| Formula | Symmetry | Case | Method | Remark | Calculated bandgap energy [eV] | measured |
|---|---|---|---|---|---|---|
| MgSb2O6 | P-421m, tetragonal | - | r²SCAN | doubtful | 0.74 | MgSb2O6 (P42/mnm): band gap 4.05 eV (powder, UV-vis diffuse reflectance) |
| ilmenite-type ZnGeO3 | - | -2% uniaxial strain parallel to [1-100] | PBE+D3(BJ) | - | 2.06 | - |
| Mo2W2Se5Te3 | P3m1, trigonal | - | DFT-LDA | - | 0.45 | - |
| ordered MgS0.5Se0.5 | P3m1, trigonal | - | HSE03 | - | 3.54 | - |
| YSc2GaN4 | P4/mmm, tetragonal | biaxial ε∥ = -1.5%, (001) plane | GGA-PBE | - | 0.24 | - |
| wurtzite-derived ZnSiN2 | - | - | PBE+D3 | - | 3.20 | - |
| InGa3S4 | P3m1 | +1% biaxial strain in the (0001) plane | HSE06@PBE | - | 1.98 | - |
| rutile GeO2 | P42/mnm, tetragonal | - | PBE+D3(BJ) | - | 1.27 | band gap 4.68 eV (rutile, 10 K, optical absorption) |
| Ti2O3 | R-3c | on the lattice of In2O3 | GGA-PBE | - | 0.16 | unstrained Ti2O3 (α, R-3c): band gap 0.1 eV (approximate value) |
| ZrSnS4 | - | 2D form | HSE | - | 1.10 | - |
| CaGeSi | R3m, rhombohedral | - | TPSS | - | 0.00 | - |
| TiPtSi2 | Pmn21, orthorhombic | biaxial ε∥ = -1.5%, (001) plane | optB88-vdW | - | 0.00 | - |